* α-tin(II) oxide (space group P4/nmm), ε_[110] = -2%, uniaxial: rVV10 calculated band gap 0.24 eV [measured: unstrained SnO (P4/nmm): band gap = 0.7 eV]
* Hf<sub>2</sub>Ru (space group P4/mmm): DFT-HSE06 density of states within about 0.2 eV of the Fermi level 0.573 states/eV per atom
* In<sub>4</sub>AlN<sub>5</sub> (space group Imm2), [010] axis strained by +2.4%, remaining dimensions unchanged: GFN1-xTB (tight binding) energy relative to the unstrained cell 3.992 meV/atom, uniaxial stress, positive in tension 3.194 GPa
* LiIn<sub>2</sub>SbTe<sub>2</sub> (space group I-4m2), (110) biaxial strain, ε = +1.5%: DFT-HSE06 strain normal to the (110) plane -1.559 %